Computed values

Crystal; Space group; Case; lab value; Theory; Remark; Result
Ti3ZnN; #63; -; -; PBEsol+DMFT at 600 K with a fixed double counting, paramagnetic; -; "gap in the paramagnetic DMFT spectral function 0.0 eV; DFT+DMFT mass enhancement factor 1.18; electronic specific heat coefficient γ per formula unit from dynamical mean-field theory 11.1 mJ/(mol K²); maximum root-mean-square z component of the instantaneous local moment in DMFT 1.62 Bohr magnetons; largest long-lived local moment along one axis in paramagnetic DMFT 0.15 Bohr magnetons"
Ho3Ga5O12 garnet; -; -; volume 11.60 Å³/atom (300 K, diffraction); DFT (r2SCAN); -; V/N 11.4 Å3/atom
NbNiAl(111) slab; #38; -; -; DFT (r2SCAN); -; surface energy per unit area 2.47 J/m^2
Ti3AlC2 (titanium aluminum carbide 312); #194; -; bulk modulus 165 GPa (295 K); DFT (r2SCAN); -; compression modulus 169 GPa
Mg3Ni7As4; #12; -; -; DFT (r2SCAN); -; "ρ_calc 6.77 g cm⁻³; energy relative to the most stable decomposition products 19 meV/atom; cohesive energy 3.89 eV per atom; density of states at the Fermi level 0.54 per eV per atom"
Mg2Cd2TeSe3; #5; -; -; the RPA on a reaction (on r2SCAN's orbitals); -; reaction energy ΔEr for liberating Se(s) at the RPA level 1.13 eV per Se atom
MgAgAs-type ErPdSb; -; -; -; r2SCAN+rVV10; 4f moments left out; magnetization M 0.00 μB/atom
monoclinic arsenic triselenide; -; -; As2Se3 (phase not stated): cohesive energy 2.93 eV per atom (heats of formation); diffusion Monte Carlo on cohesion (with LDA's fixed nodes); -; cohesive energy E_coh from diffusion quantum Monte Carlo 2.81 eV per atom
PdTl2; I4/mcm; -; -; DFT (r2SCAN); -; "rigidity modulus 17 GPa; Young's modulus of elasticity 47 GPa"
La2Ni4AlSi3; #99; -; -; DFT (r2SCAN); -; V/N 16.7 Å3/atom
Ni2MnIn; #225; -; volume 13.96 Å³/atom (diffraction); DFT (r2SCAN); -; V/N 13.7 Å3/atom
Li3SbO4 (lithium orthoantimonate); #13; -; -; DFT (r2SCAN); -; calculated band gap 4.05 eV
CrRh6Zn5; #65; -; -; DFT (r2SCAN); -; "maximum atomic magnetic moment μ_max 2.57 Bohr magnetons; saturation magnetic polarisation Js 0.17 T; magnitude of the spin polarization at the Fermi level 22 %; energetic preference for ferromagnetism over the lowest-lying alternative ordering 9 meV per magnetic atom"
MnC4N4H20Te2; #2; -; -; r2SCAN+rVV10; -; "rigidity modulus 5 GPa; Young's modulus of elasticity 14 GPa"
V3S; I-42m; (110) surface; -; DFT (r2SCAN); -; work function 3.49 eV
Ru2VIn; P4/mmm; -; -; DFT (r2SCAN); -; calculated band gap 0.00 eV
YCo3B2; #191; -; -; DFT (r2SCAN); -; "ρ_calc 7.40 g cm⁻³; energy relative to the most stable decomposition products 34 meV/atom; cohesive energy 5.52 eV per atom; density of states at the Fermi level 0.32 per eV per atom"
MnCuAl2; I4/mmm; -; -; DFT (r2SCAN); -; magnetization M 0.00 μB/atom
CdZnSeS; #160; -; -; AFQMC on cohesion (with the RPA's size correction); -; "AFQMC cohesive energy 2.88 eV per atom; relative correlation contribution to the cohesive energy 39 %"
CrFeP; #62; -; -; DFT (r2SCAN); -; "ρ_calc 6.71 g cm⁻³; energy relative to the most stable decomposition products -130 meV/atom; cohesive energy 4.36 eV per atom"
AlGeSe; #166; -; -; rev-vdW-DF2; -; "ρ_calc 4.02 g cm⁻³; energy relative to the most stable decomposition products 12 meV/atom"
KLi2BO3; Pnma; -; -; DFT (r2SCAN); -; "rigidity modulus 23 GPa; Young's modulus of elasticity 59 GPa"
Sr3TeO4Br2; Amm2; -; -; r2SCAN, harmonic; -; "min ω_opt(Γ) (r2SCAN, < 0 if imaginary) 57 cm^-1; r2SCAN frequency of the highest-lying Γ phonon before the LO-TO correction 646 cm^-1; softest cell-doubling zone-boundary phonon in r2SCAN (imaginary frequencies given as negative) 16 cm^-1; largest imaginary phonon frequency (r2SCAN, given as negative, 0 if none) 0 cm^-1; maximum phonon wavenumber at the r2SCAN level 657 cm^-1; avg. phonon freq. (DFT, r2SCAN) 239 cm^-1"
Be2SeS; #115; -; -; DFT (r2SCAN); -; formation energy per atom -1.06 eV per atom
NbCuSi; #129; -; -; DFT (r2SCAN); -; calculated band gap 0.00 eV
Al2CS; R-3m; -; -; the RPA on formation and cohesion (on r2SCAN's orbitals); -; "formation energy E_f at the RPA level -0.80 eV per atom; RPA cohesive energy 4.87 eV per atom"
LiBeN; #14; -; -; DFT (r2SCAN); -; "rigidity modulus 71 GPa; Young's modulus of elasticity 171 GPa"
B1 scandium phosphide; -; -; -; derived from the RPA on formation and cohesion (on r2SCAN's orbitals); -; energy of formation of the compound per atom of phosphorus at the RPA level -3.25 eV
Sr2(CN2)F2(0001) slab; #164; -; -; r2SCAN+rVV10; -; surface energy per unit area 0.53 J/m^2
Cd2Zn2TeSe3; C2; -; -; hybrid DFT (HSE06); -; "calculated direct gap Eg^dir 1.78 eV; calculated band gap in the presence of spin-orbit coupling 1.61 eV"
Sc3FeGe3; #12; -; -; DFT (r2SCAN); -; magnetization M 0.00 μB/atom
TbCr4Al8; I4/mmm; (100) surface; -; DFT (r2SCAN); -; surface energy per unit area 1.50 J/m^2